Computed values

trigonal BaSi2 [P-3m1]
functional: r²SCAN
a-axis length: 4.053 Å
lattice constant c: 5.376 Å
mass density: 4.200 g/cc
average nearest-neighbor distance ⟨dNN⟩: 2.730 Å
mean bond length at the Si site for 3-fold coordination: 2.439 Å
experimental value: a = 4.061, c = 5.293 Å (polycrystal, powder XRD), density 4.26 g/cm³ (high-pressure form, EuGe2 type)

Fe3C [P6_322]
functional: PBEsol
a-axis length: 4.581 Å
lattice constant c: 4.256 Å
mass density: 7.708 g/cc
average nearest-neighbor distance ⟨dNN⟩: 1.889 Å
mean bond length at the Fe site for 2-fold coordination: 1.889 Å
experimental value: a = 4.77, c = 4.35 Å (ε); Fe3C (cementite, Pnma): density 7.694 g/cm³

GeSb2Se4, 2D slab
functional: r2SCAN+rVV10
a-axis length: 3.964 Å
average nearest-neighbor distance ⟨dNN⟩: 2.763 Å
vertical distance between the top and bottom atoms: 10.50 Å

WSTe, 2D slab, bilayer, parallel stacking, S over Te
functional: r2SCAN+D3(BJ)
a-axis length: 3.346 Å
average nearest-neighbor distance ⟨dNN⟩: 2.522 Å
vertical distance between the top and bottom atoms: 10.61 Å
center-to-center interlayer distance: 7.241 Å

ε1-Cu3Ge [Pmmn]
functional: r²SCAN
a-axis length: 4.176 Å
b lattice parameter: 5.246 Å
lattice constant c: 4.522 Å
mass density: 8.827 g/cc
average nearest-neighbor distance ⟨dNN⟩: 2.569 Å
mean bond length at the Ge site for 12-fold coordination: 2.597 Å
experimental value: a = 4.2 Å (on the paper's own axes)

PbZnSeTe, 2D slab
functional: HSE06+D3
a-axis length: 4.264 Å
average nearest-neighbor distance ⟨dNN⟩: 2.684 Å
vertical distance between the top and bottom atoms: 4.992 Å

CsCl-type HfRh
functional: PBEsol
a-axis length: 3.240 Å
mass density: 13.74 g/cc
average nearest-neighbor distance ⟨dNN⟩: 2.806 Å
mean bond length at the Rh site for 8-fold coordination: 2.806 Å
experimental value: a = 3.227 Å (CsCl type, X-ray diffraction)

zinc-blende ZnSe [F-43m]
functional: PBEsol
a-axis length: 5.638 Å
mass density: 5.350 g/cc
average nearest-neighbor distance ⟨dNN⟩: 2.441 Å
mean bond length at the Zn site for 4-fold coordination: 2.441 Å
experimental value: a = 5.667 Å (cubic), density 5.266 g/cm³